DFT results

Formula, Symmetry, experiment, Theory, Bulk elastic modulus [GPa]
Ba2ScPt7As3, "I-4m2, #119", -, r2SCAN, 123
Ti5Co4Ag, P4/mmm, -, r2SCAN, 146
VO2, "P1, #1", "VO2 (monoclinic M1, P21/c): bulk modulus = 194 GPa (single crystal, 300 K, single-crystal XRD equation of state)", r2SCAN+U, 156
CaAg4ZnIn2, "R-3m, #166", -, r2SCAN, 56
Pt9ZnSn2, "P4/mmm, #123", -, r2SCAN, 226
SrYB12, "P4/mmm, #123", -, r2SCAN, 167
Sr8Sb5S, "I-4, #82", -, r2SCAN+rVV10, 35
Y3Mg2Rh3Zn, "Amm2, #38", -, r2SCAN, 92
AlAs, -, bulk modulus = 77 GPa (zincblende), r2SCAN, 76
CsCuZrSe3, "Cmcm, #63", -, r2SCAN+rVV10, 40
ZrPd7As2, "I4/mmm, #139", -, r2SCAN, 160
TiVAu, "P4/nmm, #129", -, r2SCAN, 132
Sc6NiAl2, "P-62m, #189", -, r2SCAN, 74
RbVOF3, "Pbam, #55", -, r2SCAN+U, 35
Ta4Nb2Mo, "P-1, #2", -, r2SCAN, 202
Y5In2O2, Imma, -, r2SCAN, 74